| compound | symmetry | system | method | remark | result | experimental value |
|---|---|---|---|---|---|---|
| As4Se3 | R-3m | at 1.5 GPa | rev-vdW-DF2 | without LO-TO splitting | highest-frequency Γ mode without LO–TO splitting 261 cm-1 | - |
| CsC2O2 | C2/m | - | PBEsol | - | E_form -1.10 eV/atom | - |
| ZnRbP | P63/mmc | - | r2SCAN | - | volumetric mass density 3.856 g/cm³; avg. NN distance r_NN 2.769 Å; lattice parameter a 4.081 Å; unit cell dimension c 10.86 Å; average Rb-site bond length (12 nearest neighbors) 3.595 Å | - |
| ZrSSe | P21/m | - | MS2 | doubtful: it includes the strain energy of another functional's geometry | relative energy vs. the P3m1 polymorph 1.66 meV/atom | - |
| SnIn2BeAs2P2 | C2 | 2 GPa | HISS+SOC | - | atomic volume 22.9 Å3/atom | - |
| RbCsS | R-3m | - | PBEsol | - | E_form -1.06 eV/atom | - |
| As2TeSeCl2 | P-1 | - | HSE06+D3(BJ) | - | calculated electronic band gap 1.36 eV | - |
| La4Ni2Zn2BC | I4/mmm | - | optB86b-vdW | - | DOS within ~0.4 eV of E_F 0.783 states/eV per atom | - |
| CuPtMo2 | Pmm2 | - | EAM (force field) | - | atomic volume 15.1 Å3/atom | - |
| Al3CuAs2S2 | P-4m2 | - | PBEsol | - | E_form -0.61 eV/atom | - |
| ordered Ga0.25In0.75As | P2/m | - | PBEsol | - | atomic volume 21.9 Å3/atom | - |
| Cd4SSeTe2 | P-42m | +4.5% shear strain between [001] and [100] | HSE06 | - | lowest zone-center optical phonon frequency (negative if imaginary) 43.06 cm-1 | - |
| MnCaSi2O6 | R-3 | [11-20] axis strained uniaxially by -1% | HSE06 | - | largest single-site spin moment (m_max) 4.484 μB; energy relative to the unstrained structure 0.461 meV/atom; σ (uniaxial, tension positive) -1.152 GPa | - |
| AuZr4Hf | P4/mmm | - | PET-OMAD-S (machine-learned potential) | - | C44 51.57 GPa; isotropic Poisson ratio (VRH) 0.394; polycrystalline longitudinal elastic wave velocity v_l 3.623 km s⁻¹; transverse elastic wave velocity in the polycrystal 1.514 km s⁻¹; θ_D from the mean sound velocity 184.3 K | - |
| ZnAu3 | Cmmm | - | PBEsol | - | DOS within ~0.2 eV of E_F 0.286 states/eV per atom; mean Fermi velocity ⟨v_F⟩ 9.554 10⁵ m/s; Drude plasma energy ħω_p averaged over directions 7.475 eV; orientationally averaged ρλ figure of merit 10.03 10⁻¹⁶ Ω m² | - |
| Mg2NbPd3 | P4/mmm | +2% biaxial strain in the (100) plane, other dimensions held | r2SCAN | - | avg. NN distance r_NN 2.790 Å; shortest Mg–neighbor distance in the first coordination shell 2.770 Å; maximum distance from Mg to its first-shell neighbors 3.003 Å | - |
| Ta7Zr | P4/mmm | - | r2SCAN | - | DOS within ~0.2 eV of E_F 1.420 states/eV per atom | - |
| MgRa2SeO6 | Fm-3m | - | r2SCAN | - | atomic volume 13.4 Å3/atom | - |
| Hf3S2Se2Te2 | P3m1 | -1.5% biaxial strain in the (0001) plane | r2SCAN+D3(BJ) | - | lowest zone-center optical phonon frequency (negative if imaginary) 16.72 cm-1 | - |
| Nb2TaSe6H3 | Cm | - | SCAN+rVV10 | - | E_form -0.82 eV/atom | - |
| In2GaAsSb2 | P3m1 | - | LDA | - | E_form -0.14 eV/atom | - |
| Ca2O2BrCl | C2/m | - | LDA | - | compression modulus 35 GPa | - |
| In6AlAs6P | R3m | - | PBEsol | - | C44 24.83 GPa; isotropic Poisson ratio (VRH) 0.293; calculated Vickers hardness (empirical relation) 4.275 GPa; polycrystalline longitudinal elastic wave velocity v_l 4.285 km s⁻¹; transverse elastic wave velocity in the polycrystal 2.320 km s⁻¹; θ_D from the mean sound velocity 257.0 K | - |
| WOBr3 | C2/m | -1% uniaxial strain along [100] | vdW-DF-cx | - | atomic volume 24.3 Å3/atom | - |
| MgCa2PAs | Cmc21 | - | WC | - | hole effective mass m_h* harmonically averaged over directions 2.732 m0 | - |
| ordered In0.2Ga0.8As | I-4 | - | PET-OMAD-S (machine-learned potential) | - | lowest zone-center optical phonon frequency (negative if imaginary) 69.20 cm-1; lattice thermal conductivity at 300 K, averaged over x, y and z 15.25 W/mK; phonon thermal conductivity κ_ph in the plane normal to c at 300 K 15.54 W/mK; lattice thermal conductivity κ_L along c at 300 K 14.65 W/mK; average κ_L at 300 K (isotopically pure) 15.33 W/mK | - |
| GeTiO3 | P21/m | - | HLE17 | - | hole effective mass m_h* harmonically averaged over directions 1.637 m0 | - |
| ordered Mg0.75Cd0.25Te | P-43m | ε = -1.5% along [111], all other strain components zero | HSE06 | - | calculated lowest direct band-gap energy E_dir 2.686 eV; energy relative to the unstrained structure 1.625 meV/atom; σ (uniaxial, tension positive) -0.964 GPa | Mg0.75Cd0.25Te (alloy, F-43m): band gap 2.8 eV (film) |
| HfPtSi | F-43m | - | MACE-MPA-0 (machine-learned potential) | - | Voigt–Reuss–Hill shear modulus 62.92 GPa; E_Hill 169.8 GPa; C11 256.7 GPa; C12 153.0 GPa; C44 71.60 GPa; isotropic Poisson ratio (VRH) 0.349 | - |
| BrF5 | Cmc21 | at 4.5 GPa | MACE-MPA-0+D3(BJ) (machine-learned potential) | doubtful: it relaxed to a cell whose proportions differ from the given one's by over 8% | lowest zone-center optical phonon frequency (negative if imaginary) -59.49 cm-1 | - |
| GaPd2Mg | Fm-3m | - | r2SCAN-L | - | E_form -0.66 eV/atom | - |
| AuKCsAs | P21/m | 2 GPa | PET-OMAD-S+D3(BJ) (machine-learned potential) | - | atomic volume 27.3 Å3/atom | - |